Computed values

* η-Ni₃Ti in P6₃/mmc: HSE06+D3 lattice constant a 4.959 Å, lattice constant c 8.118 Å [experiment: a = 5.11, c = 8.3 Å (η, hexagonal)]
* blue vitriol (CuSO₄·5H₂O): BLYP lattice constant a 6.051 Å, lattice constant b 6.140 Å, lattice constant c 11.586 Å, cell angle α 79.44 degrees, cell angle β 81.79 degrees, cell angle γ 74.76 degrees [experiment: a = 5.968, b = 6.096, c = 10.637 Å (single crystal, 100 K, single-crystal X-ray diffraction, on the paper's own axes)]
* rhombohedral B4C in R-3m: AM05 lattice constant a 5.617 Å, lattice constant c 12.058 Å [experiment: a = 5.598, c = 12.12 Å (boron carbide type)]
* LaOs₄Sb₁₂ in Im3̄: RPBE lattice constant a 9.485 Å [experiment: a = 9.303 Å (X-ray diffraction)]
* D8m pentamolybdenum trisilicide: GGA-PBEsol lattice constant a 9.609 Å, lattice constant c 4.871 Å [experiment: a = 9.62, c = 4.9 Å (pure, not carbon-stabilised)]
* K₃NaSe₈Sn₃ in P4/nbm: RPBE lattice constant a 8.736 Å, lattice constant c 14.153 Å
* YMnO3 in P63cm: r²SCAN+D4 lattice constant a 6.100 Å, lattice constant c 11.429 Å [experiment: a = 6.149, c = 11.363 Å (hexagonal, 300 K, neutron powder diffraction)]
* rhodium triantimonide (RhSb₃) in Im3̄: GGA-PBE lattice constant a 9.374 Å [experiment: a = 9.232 Å (CoAs3 type)]
* tantalum tetrachloride (TaCl₄) in C2/m: r²SCAN+D3 lattice constant a 11.841 Å, lattice constant b 6.760 Å, lattice constant c 8.196 Å, cell angle β 131.65 degrees [experiment: a = 11.898, b = 6.775, c = 8.145 Å (diffraction cell quoted from ICSD 402406, on the paper's own axes)]
* chalcopyrite zinc tin arsenide: vdW-DF2 lattice constant a 6.123 Å, lattice constant c 12.307 Å [experiment: a = 5.851, c = 11.704 Å (chalcopyrite, 298 K)]
* BiErO₉W₂ in Pnma: rVV10 lattice constant a 32.302 Å, lattice constant b 5.705 Å, lattice constant c 3.963 Å [experiment: a = 32.112, b = 5.64, c = 3.958 Å (293 K, diffraction, on the paper's own axes)]
* CsGdHgSe₃ in Cmcm: PBE+D3 lattice constant a 4.261 Å, lattice constant b 15.855 Å, lattice constant c 11.046 Å [experiment: a = 4.238, b = 15.73, c = 11.011 Å (153 K, diffraction, on the paper's own axes)]